Calculated properties

formula  space group  case  functional  remark  result  expt.
MoSeTe  C2/m  -  rVV10  without LO-TO splitting  highest optical phonon frequency at Γ 263 cm-1  -
K<sub>3</sub>Cl<sub>2</sub>Br  P-3m1  -  PBEsol  -  theoretical minimum vertical band gap 4.529 eV  -
ZrNb<sub>2</sub>MoS<sub>8</sub>  P3m1  -  rev-vdW-DF2  -  electronic DOS in a window of about ±0.4 eV centered on the Fermi energy 0.457 states/eV per atom  -
C<sub>10</sub>H<sub>4</sub>Cl<sub>5</sub>NO<sub>2</sub>S  P-1  ε_[001] = -2%, uniaxial  HSE06+D3(BJ)  -  electron band mass 4.06 m_0  -
ZrTiO4  I41md  at 3 GPa  PBEsol  without LO-TO splitting  highest optical phonon frequency at Γ 803 cm-1  ZrTiO4 (zirconium titanate, Zr/Ti disordered, Pbcn) at ambient pressure: highest zone-centre phonon 790 cm⁻¹ (powder, Raman spectroscopy)
ScAu<sub>6</sub>Zn  Cm  -  HSE06  doubtful: it includes the strain energy of another functional's geometry  formation energy from the elements -0.32 eV/atom  -
MnPdP  P-62m  spins up-up-down  PBEsol  -  average distance from each atom to its closest neighbor 2.368 Å  -
tetragonal HfO<sub>2</sub>  -  ε_[110] = -1.6%, uniaxial  r²SCAN  -  volume 10.8 Å³/atom  unstrained HfO2 (P21/c): volume 11.53 Å³/atom (diffraction)